DFT results

compound; space group; system; functional; result; experiment
Mg2ZnN2; I4/mmm; -; HSE06 hybrid DFT; computed lowest direct band-gap energy E_dir 1.410 eV; -
4H-SnS2; -; +1.8% shear strain between [0001] and [1-100]; HSE06+D3; "computed lowest direct band-gap energy E_dir 2.535 eV; strain energy 0.130 meV per atom; shear stress 0.105 GPa"; unstrained SnS2 (P-3m1): smallest direct gap = 2.88 eV (optical measurement)
Pb4Zn2S3Se3; C2/m; -; HSE06 hybrid DFT; computed lowest direct band-gap energy E_dir 1.341 eV; -
BaAl2O4; P6_322; -1.5% uniaxial strain along [0001]; DFT (PBEsol); computed lowest direct band-gap energy E_dir 4.097 eV; BaAl2O4 (P63): optical gap = 6.5 eV (roughly, at 10 K, by ultraviolet excitation spectroscopy, on a powder)